Zr3FeRh2 in P4/mmm was studied in PET-OMat-S (machine-learned potential), where its cell volume per atom equals 17 Å³ per atom.
Rb5CuO2Te in P4/mmm was studied in HSE06, where its cell volume per atom equals 33 Å³ per atom.
Within Stillinger-Weber (force field), Cd3ZnSe3Te in Cm (+1.5% uniaxial strain along [100]) is found to have a cell volume per atom of 28 Å³ per atom.
Within r2SCAN, Cs2RbRhF6 in R-3 (remark: doubtful) is found to have a cell volume per atom of 20 Å³ per atom.
SrCdIn2Sn in I4mm was studied in PBEsol, where its cell volume per atom equals 28 Å³ per atom.
Within PET-MAD-S 1.6 (machine-learned potential), ReB2-type RuB2 in P63/mmc is found to have a cell volume per atom of 9 Å³ per atom. Measurements on RuB2 (Pmmn) find a volume of 8.97 Å³/atom (diffraction).
Within r2SCAN+D3(BJ), Sc2S3 in R-3 (at 0.5 GPa) is found to have a cell volume per atom of 21 Å³ per atom.
AgBa2LiP2 in #187 was studied in PBE0-1/3, where its cell volume per atom equals 26 Å³ per atom.
Within r2SCAN+SOC, AuLi2As in #194 is found to have a cell volume per atom of 17 Å³ per atom.
Within r2SCAN, Al3BP4 in #115 is found to have a cell volume per atom of 18 Å³ per atom.
Within r2SCAN, IrNiRu2Sr2As4 in #21 is found to have a cell volume per atom of 20 Å³ per atom.
Within HSE06+D3(BJ), SnInS3 in #162 is found to have a cell volume per atom of 23 Å³ per atom.
Within BEEF-vdW, ordered Mo0.5W1.5Ta in #10 is found to have a cell volume per atom of 17 Å³ per atom.
Within HSE06, Ga2Ru in #70 (-1% (100) biaxial strain) is found to have a cell volume per atom of 14 Å³ per atom.
Within vdW-DF3-opt1, GeSbTe3 in #160 (-2.4% axial strain in the [1-100] direction) is found to have a cell volume per atom of 29 Å³ per atom.
Within HSE06, NbTiMo2 in F-43m is found to have a cell volume per atom of 16 Å³ per atom.
LuCaSe2 in #166 was studied in rVV10, where its cell volume per atom equals 24 Å³ per atom.
Ga5IrTi3 in #189 was studied in r2SCAN+SOC, where its cell volume per atom equals 16 Å³ per atom.
Within TM, Zr3HfC in #221 is found to have a cell volume per atom of 19 Å³ per atom.
Within MACE-MPA-0 (machine-learned potential), CuCaSi2 in #194 is found to have a cell volume per atom of 18 Å³ per atom.
Within PBEsol, GaAlBaPo4 in #23 is found to have a cell volume per atom of 36 Å³ per atom.
Within MACE-MPA-0 (machine-learned potential), face-centered cubic Au is found to have a cell volume per atom of 18 Å³ per atom. Measurements on Au (Fm-3m) find a volume of 16.96 Å³/atom (diffraction).
Within PET-MAD-S 1.6 (machine-learned potential), Ga2CaS4 in #66 is found to have a cell volume per atom of 22 Å³ per atom. In the lab, Ga2CaS4 (P21/c) shows a volume of 22.55 Å³/atom (270 K, diffraction).
ordered Ga0.25Al0.75N in #166 (-1% (0001) biaxial strain) was studied in PBEsol, where its cell volume per atom equals 8 Å³ per atom.